Calculations on aluminium orthophosphate (AlPO₄) (No. 4) with SCAN (remark: doubtful: it includes the strain energy of another functional's geometry) yield an E_form of -2.95 eV/atom. Experimentally, AlPO4 (P3221) has a formation enthalpy of -1734 kJ/mol, or -2.995 eV/atom (298.15 K, HF solution calorimetry of Juza et al.). With hybrid DFT (HSE06), we obtain for the europium copper germanide EuCuGe₃ (No. 107) (remark: without LO-TO splitting) a maximum zone-center phonon frequency (no LO-TO splitting) of 232 1/cm. Calculations on the W-Fe compound WFe₅ (No. 189) with EAM (force field) yield a V/N of 12.0 Å3/atom. Calculations on Y2Ru3Cu (R-3m) with DFT (PBEsol) yield an electron-phonon resistivity at 300 K of 58.5 μΩ cm. Calculations on ordered Sn₀.₁₂₅Ge₀.₂₅Si₀.₆₂₅ (No. 25) (-2.4% biaxial strain in the (100) plane) with DFT (LDA) yield a V/N of 21.1 Å3/atom. Calculations on HfZr3 (Pmm2) with rVV10 (remark: doubtful: it includes the strain energy of another functional's geometry) yield an E_form of 0.02 eV/atom. With PET-MAD-S 1.6 (machine-learned potential), we obtain for Ga3Al3B2Sb8 (R3m) a minimum optical phonon frequency ω_min at the Γ point (imaginary modes negative) of 26.33 1/cm. Calculations on the Hf-Zr-In compound Hf₂Zr₃In (No. 123) with hybrid DFT (HSE06) yield a calculated band gap of 0.00 eV. Calculations on M-yttrium orthotantalate with hybrid DFT (HSE06) yield an E_form of -3.40 eV/atom. Measurements on it find a formation enthalpy of -2067 kJ/mol (powder, 298 K, oxide melt solution calorimetry). Calculations on gamma-TaNO (-2.4% biaxial strain in the (100) plane) with DFT (r2SCAN) yield a first-shell N bond distance (max.) of 2.225 Å and a strain along the (100) plane normal of 2.658 %. With DFT (PBEsol), we obtain for Sb₂SiO₅ (No. 36) a B_0 of 78 GPa. With DFT (r2SCAN), we obtain for the Nb-V-Mn-Al compound NbV₂Mn₃Al₆ (No. 44) an E_form of -0.20 eV/atom. Calculations on ordered In₀.₆Al₀.₄P (No. 119) (+1% biaxial strain in the (001) plane) with DFT (r2SCAN) yield a V/N of 23.7 Å3/atom. With GFN1-xTB (tight binding), we obtain for ordered Si₀.₅Sn₀.₅ (No. 187) a V/N of 27.2 Å3/atom. Calculations on the zirconium molybdenum nitride Zr₃Mo₃N₄ (No. 155) with DFT (r2SCAN) yield an electron-phonon resistivity at 300 K of 78.6 μΩ cm. With DFT (PBEsol), we obtain for the Co-Sn compound CoSn₄ (No. 68) (on the lattice of AuSn4) a minimum optical phonon frequency ω_min at the Γ point (imaginary modes negative) of 26.40 1/cm. Calculations on Ag8CuNi (Cmmm) with EAM (force field) yield a G_H of 33.91 GPa, an E_Hill of 92.29 GPa, a maximum zone-centre phonon frequency ω_max of the modelled cell of 197.2 1/cm, a formation energy referenced to the I4/mmm phases of Ag₄Cu and Ag₄Ni of 0.713 meV atom⁻¹, a Hill-averaged Poisson ratio of 0.361 and a longitudinal acoustic velocity (polycrystalline average) of 3.927 km/s. With TM, we obtain for the indium gallium aluminum nitride InGaAlN₃ (No. 8) a calculated band gap of 1.27 eV. With rSCAN, we obtain for ordered PtAl₀.₂₅Ga₀.₇₅ (No. 229) (remark: doubtful: it includes the strain energy of another functional's geometry) an E_form of -0.61 eV/atom. With vdW-DF2, we obtain for the niobium tungsten oxide NbWO₄ (No. 6) (remark: doubtful: the cell and its end members may not have kept one structure) a formation energy referenced to the R3m phases of NbO₂ and WO₂ of -6.114 meV atom⁻¹. Calculations on the cadmium beryllium telluride CdBe₃Te₄ (No. 25) with v2-sregTM yield a calculated E_g (direct) of 1.907 eV. Calculations on ordered PtGeTe₀.₂₅S₀.₇₅ (No. 146) with hybrid DFT (HSE06) (remark: doubtful: it includes the strain energy of another functional's geometry) yield a formation energy referenced to the P213 phases of PtGeTe and PtGeS of 53.66 meV atom⁻¹. Calculations on Sc₂TiNb₃Mo₃Ga₃ (No. 35) with DFT (LDA) yield an electronic density of states near the Fermi level (within about 0.4 eV) of 0.658 states/eV per atom. Calculations on MoSi2-type Cr₂Al (-1.6% biaxial strain in the (110) plane) with DFT (PBEsol) yield a calculated band gap of 0.00 eV.